DFT results

Si5Ge7 (space group P3, trigonal) | LDA (remark: doubtful: it includes the strain energy of another functional's geometry) | formation energy: 0.0 eV/atom
ZrHfSi2 (space group P2_1/m, monoclinic) | RPBE (remark: doubtful: it includes the strain energy of another functional's geometry) | formation energy: -0.8 eV/atom
BaMg2 (space group P6_3/mmc, hexagonal) | PBEsol | formation energy: -0.1 eV/atom; vs lab value: formation enthalpy -6.4 kJ/mol (Laves phase)
Rb6Ni2O5 (space group P4_2/mnm, tetragonal) | PBE+U | formation energy: -1.2 eV/atom
AlGaB2As4 (space group P-42m, tetragonal) | MACE-MPA-0 (machine-learned potential) | formation energy: 0.0 eV/atom
Pb2HfZrO6 (space group P4/mmm, tetragonal) | PBEsol | formation energy: -2.5 eV/atom
Y2ScAlO6 (space group P4/mmm, tetragonal) | SevenNet-0 (machine-learned potential) | formation energy: -3.1 eV/atom
Pt10PbSnSi2 (space group Pmmm, orthorhombic) | PET-OMAD-S (machine-learned potential) | formation energy: -0.5 eV/atom
Al2B3As5 (space group R3m, rhombohedral) | MACE-MPA-0 (machine-learned potential) | formation energy: 0.1 eV/atom
Bi2TeSe (space group R-3m, rhombohedral) | optB88-vdW | formation energy: -0.1 eV/atom
monoclinic HfO2 (space group P2_1/c, monoclinic) | BLYP (remark: doubtful: it includes the strain energy of another functional's geometry) | formation energy: -3.8 eV/atom; vs lab value: formation enthalpy -1145 kJ/mol (298 K, Barin thermochemical tables)
ZrSeTe (space group P6_3mc, hexagonal) | rev-vdW-DF2 | formation energy: -1.0 eV/atom